Computed values

1. Na2HCl (R-3m), (11-20)-oriented surface, film thickness 5.6 Å: HSE06@PBE theoretical band gap 4.0 eV
2. Cr3Te2Se (P-6m2), (11-20) surface, 5.7 Å film: GGA-PBEsol theoretical band gap 0.0 eV
3. Sn3CGe2 (P3m1): PBE+rVV10L theoretical band gap 0.0 eV
4. Sr (Fm-3m): revPBE theoretical band gap 0.0 eV [measured: band gap = 0 eV (a metal, no gap)]
5. ordered InSe0.5S0.5 (P3m1), 2D slab, 2L: GLLB-SC theoretical band gap 2.2 eV
6. orthorhombic Bi2Se3 (Pnma), 2D slab, number of layers: 1: HSE06@PBE theoretical band gap 1.7 eV [measured: Bi2Se3 (tetradymite-type layered, R-3m): optical gap = 0.58 eV (few layers, film, 4 layers, optical absorption)]
7. Hg8SSeTe6 (Pmm2): AM05 theoretical band gap 0.0 eV
8. cooperite (PtS), (1 0 1)-oriented surface, film thickness 12.1 Å: HSE06@PBE theoretical band gap 1.4 eV [measured: bulk PtS (P42/mmc): band gap = 0.64 eV (thermal gap)]
9. ordered GaAs0.6Sb0.4 (C2), (1 0 0)-oriented surface, film thickness 9.4 Å: GGA-PBE theoretical band gap 0.8 eV [measured: GaAs0.6Sb0.4 (alloy, F-43m): band gap = 0.95 eV (298 K, E0 transition; flash-evaporated films and bulk samples, optical measurement)]
10. LiCuClBr (P3m1), (11-20) surface, 3.9 Å film: GGA-PBEsol theoretical band gap 2.5 eV
11. GaP (R-3m), (0001)-oriented surface, film thickness 12.6 Å: r2SCAN+D3(BJ) theoretical band gap 0.0 eV [measured: bulk GaP (phase not stated): band gap = 2.26 eV (indirect, approximate)]
12. β-MgCl2 (P-3m1), sheet, 2 layers: HSE06@PBE theoretical band gap 7.3 eV [measured: bulk MgCl2 (R-3m): band gap = 9.2 eV]